Crystal; Symmetry; lab value; Theory; Remark; Mean atomic volume [Å^3/atom]
PbBPO5; P3221; volume = 11.55 Å³/atom (diffraction); mBEEF; -; 12.1
MnCo3; P-6m2, hexagonal; -; OFR2; doubtful; 10.2
CrPt5; P4/mmm, tetragonal; -; TM; -; 14.4
RbKCl2F12; R-3, rhombohedral; -; PET-OMat-S (machine-learned potential); -; 16.1